DFT results

optB86b-vdW run on LiTaIrAl (No. 216) finished: electron effective mass m* = 0.33 m0
GGA-PBEsol run on CuPtCo2O4 (No. 10) finished: formation energy per atom = -0.9 eV/atom
rVV10 run on P4SO6 (No. 14), pressurized to 2 GPa finished: lowest zone-center optical phonon frequency (negative if imaginary) = 55.78 cm⁻¹
optPBE-vdW run on NaCrSe2 (P-3m1) finished: cell volume per atom = 21 Å3/atom; vs experimental value: NaCrSe2 (R-3m): volume 20.34 Å³/atom (4 K, diffraction)
MS0 run on Fe2As2N3Br3 (No. 1) finished: magnetic moment per atom = 0.0 μB per atom
PET-MAD-S 1.6 (machine-learned potential) run on Ti5In3 (Cmmm) finished: formation energy per atom = -0.2 eV/atom
rev-vdW-DF2 run on C3H20Cl2N2O5Pt (No. 2), pressurized to 1.5 GPa finished: theoretical energy gap = 2.0 eV
SOGGA11 run on CrAsSiO (No. 51) finished: mean density of states in a window of roughly ±0.2 eV centred on EF = 0.470 states/eV per atom, spin polarisation of the electronic states near the Fermi level = 14.86 %, maximum spin magnetic moment on a single atom = 2.446 μB